First-principles data

compound	space group	case	experiment	theory	remark	result
Zn2GeO4	I-42m	on the lattice of Zn2SiO4	unstrained Zn2GeO4 (R-3): band gap = 4.9 eV (300 K)	DFT-HSE06	-	calculated smallest direct gap 4.113 eV
Cd4MgS2Se3	Imm2	-1.5% biaxial strain in the (001) plane	-	DFT-PBEsol	doubtful	static dielectric constant κ 10
Ge3SSeTe	Cm	-	-	DFT-PBEsol	-	min. optical phonon freq. at Γ (imag. as negative) 59.61 cm-1; Tr(κL)/3 at 300 K 1.461 W/m·K; isotropic average of the lattice thermal conductivity tensor at 300 K in the absence of isotopic disorder 1.470 W/m·K
Re2Fe2TiSc	Imm2	-	-	DFT-PBEsol	-	average DOS within approximately ±0.4 eV of the Fermi level 1.056 states/eV per atom; near-EF spin polarization -2.32 %; highest Gamma-point phonon wavenumber of the calculated cell 333.3 cm-1; largest single-site spin moment (m_max) 1.384 μ_B
SnSrS2	Pmc21	-	-	rVV10	-	compression modulus 43 GPa
Zr2Si2TeSe	P4mm	-1% biaxial strain in the (110) plane	-	DFT-PBEsol	-	min. optical phonon freq. at Γ (imag. as negative) 95.50 cm-1
VTi3C2As2	P3m1	-	-	r²SCAN+D3(BJ)+SOC	-	mean atomic volume 13 A^3/atom
Zn3S2Se	P3m1	+3% biaxial strain in the (0001) plane	-	DFT-PBEsol	without LO-TO splitting	ω_max(Γ) 323 cm-1
InCl2Br	C2/m	-	-	HSE06+D3	-	unit-cell edge length a 6.470 Å; lattice parameter b 11.59 Å; c 6.540 Å; mass per unit volume 3.773 g/cm3; mean NN distance 2.570 Å; conventional unit cell angle β 107.5 degrees
CaCsBr2Cl	Cmmm	-	-	PBEsol+D3(BJ)	-	electron effective mass 0.59 m_e
AlRuSr2O6	Fm-3m	+0.5% biaxial strain in the (001) plane	-	DFT-PBEsol	not the ground state	magnetization M 0.2 Bohr magnetons per atom
In2Na4PSb	Amm2	-	-	MS1	-	average DOS within approximately ±0.2 eV of the Fermi level 0.502 states/eV per atom
rock-salt YN	-	-	-	PET-OMAD-S (machine-learned potential)	without LO-TO splitting	ω_max(Γ) 236 cm-1
ZnNiSr2N	P4/mmm	-	-	AM05	-	mean atomic volume 21 A^3/atom
antiperovskite AlTi3C	-	-1.2% biaxial strain in the (001) plane	-	HSE03	-	average DOS within approximately ±0.2 eV of the Fermi level 0.471 states/eV per atom; strain energy Es 5.237 meV per atom; avg. in-plane stress (+ = tension) -5.038 GPa
ordered Si0.5Ge0.5	P3m1	at 3 GPa	Si0.5Ge0.5 (diamond-type random alloy, Fd-3m): highest zone-centre phonon = 490 cm⁻¹ (film, 300 K, Raman scattering)	DFT (LDA)	without LO-TO splitting	ω_max(Γ) 430 cm-1
GaBP2	P3m1	+2% uniaxial strain along [1-100], other dimensions held	-	DFT-HSE06	-	calculated smallest direct gap 1.627 eV
GaLu3SiGe3O14	C2/m	-	-	DFT-PBEsol	-	relative permittivity εr (electronic contribution, averaged over directions) 4.474; directionally averaged long-wavelength refractive index 2.115
MnGeF6	P-1	-	-	DFT-PBEsol	-	calculated bandgap 2.0 eV
ordered Hf0.5Zr0.5O2	Cmmm	at 6 GPa	-	DFT-r2SCAN	-	unit-cell edge length a 6.773 Å; lattice parameter b 6.787 Å; c 3.216 Å; mass per unit volume 7.497 g/cm3; mean NN distance 2.066 Å; minimum first-shell coordination distance d_min of Hf 2.054 Å
Ga3NAs2	I-4m2	+1.5% biaxial strain in the (001) plane	-	MS-PBEl	-	mean atomic volume 19 A^3/atom
In5AlP6	P3m1	-	-	PET-MAD-S 1.6 (machine-learned potential)	-	mean atomic volume 25 A^3/atom
AlAgO2	I-42d	-	-	B3PW91	-	calculated smallest direct gap 2.924 eV
CsHSe3	P21	-	-	DFT-PBEsol	-	min. optical phonon freq. at Γ (imag. as negative) 17.19 cm-1; relative permittivity εr (electronic contribution, averaged over directions) 5.154; directionally averaged long-wavelength refractive index 2.270